First-principles data

When Ti substituting for Zr (11-fold site) in Hf2Zr7 (P-62m) (1 in 21) is calculated with optPBE-vdW (remark: doubtful: it includes the strain energy of another functional's geometry), the ΔE_sub is 0.10 eV. We ran WC on V_Sb⁰ (site 2 of 2) in ordered InP0.5Sb0.5 (Ima2) (32-atom supercell, referenced to the pure elements) (remark: doubtful: it includes the strain energy of another functional's geometry) and found that its formation enthalpy is 1.63 eV. We ran DFT-r2SCAN on a (001)-cut slab of Al5Ni2 (roughly 10 angstroms thick) and found that its work function is 4.48 eV. We ran DFT-HSE06 on B-tantala(001) (film thickness 8.0 Å) and found that its calculated energy gap is 4.52 eV. In experiments on Ta2O5 (phase not stated), the band gap is 4.0 eV (n-type). When PdTaTiHf (P4mm) is calculated with DFT-r2SCAN, the lattice parameter along the a axis is 3.227 Å, the lattice parameter c is 6.778 Å, the density is 12.09 g/cm³, the avg. NN distance rNN is 2.809 Å and the shortest interatomic distance is 2.786 Å. When Cr2CaBa2O6 (I4/mmm) is calculated with DFT-r2SCAN, the calculated gap between the highest occupied and lowest unoccupied levels is 0.000 eV. When Rh4CoFe3As8 (Cm) is calculated with PET-OMat-S (machine-learned potential), the enthalpy of formation is -0.31 eV/atom. When WHfO4 (I41md) is calculated with DFT-PBEsol (remark: without LO-TO splitting), the top zone-centre optical mode is 725 1/cm. We ran DFT-PBEsol on Te_Cl in Ba2NCl (R-3m) (substitution level 1/7) and found that its total spin magnetic moment of the cell is 1 Bohr magnetons and its largest local spin magnetic moment μ_spin is 0.138 Bohr magnetons. We ran DFT-PBEsol on ordered BiTa0.5Nb0.5O4 (P2) and found that its median photon energy of the optical transitions is 5.896 eV. When AlCo4Ni3 (P4/mmm) is calculated with PET-OMat-S (machine-learned potential), the V/N is 11.1 Å3/atom. When a sheet of HfSn4S9Se (Cm) (1 layer) is calculated with rVV10, the enthalpy of formation is -0.59 eV/atom. We ran MACE-MPA-0 (machine-learned potential) on Se_Sc in rock salt scandium nitride (Fm-3m) (substitution level 1/27) and found that its ΔE_sub is 9.12 eV. When CsCl-type AlGd(110) (film thickness 7.6 Å) is calculated with MACE-MPA-0 (machine-learned potential), the surface formation energy is 1.02 J/m^2. When Al5CuNi3Ir (P4mm) is calculated with DFT-HSE06 (remark: doubtful: it includes the strain energy of another functional's geometry), the enthalpy of formation is -0.71 eV/atom. We ran DFT-PBEsol on a (11-20)-cut slab of Sn2AgPd (approximately 10 Å thick, with Sb on the outermost Sn sites) and found that its calculated energy gap is 0.00 eV. We ran SCAN+rVV10 on a neutral Zr vacancy in Zr2MoB6 (P6/mmm) (27-atom cell) and found that its density of states within about 0.4 eV of the Fermi energy is 0.281 states/eV per atom. When Zn_Mo in wolframite-type magnesium molybdate (substitution level 1/4) is calculated with DFT-HSE06 (remark: doubtful: the cell isn't fully relaxed), the calculated largest energy gap near the Fermi level is 2.236 eV, the calculated gap between the highest occupied and lowest unoccupied levels is 2.236 eV, the total spin magnetic moment of the cell is 4 Bohr magnetons and the largest local spin magnetic moment μ_spin is 0.875 Bohr magnetons. In experiments on undoped MgMoO4 (C2/m), the band gap is 4.97 eV (single crystal, optical absorption edge). We ran r²SCAN+SOC on a neutral Ba vacancy (14-fold site) in Ba3In5 (P63/mmc) (32-atom cell) and found that its density of states within about 0.4 eV of the Fermi energy is 0.508 states/eV per atom. When the (010) surface of Ga2NP (Cm) (5.3 Å film) is calculated with DFT (LDA) (remark: doubtful: it includes the strain energy of another functional's geometry), the surface formation energy is 1.11 J/m^2. When GaIrSc (Pnma) is calculated with DFT-r2SCAN, the density of states within about 0.4 eV of the Fermi energy is 0.502 states/eV per atom. When chalcopyrite copper gallium telluride(110) (film thickness 6.4 Å) is calculated with DFT-HSE06, the calculated energy gap is 0.89 eV. In experiments on bulk CuGaTe2 (chalcopyrite, I-42d), the band gap is 1.24 eV. We ran DFT-HSE06 on NiAg4Fe5 (Pmmm) and found that its density of states within about 0.4 eV of the Fermi energy is 0.375 states/eV per atom, its degree of spin polarisation around EF is -44.25 % and its largest local spin magnetic moment μ_spin is 3.304 Bohr magnetons. We ran DFT-HSE06 on a (110)-cut slab of CuGd (roughly 12 angstroms thick) and found that its work function is 3.11 eV.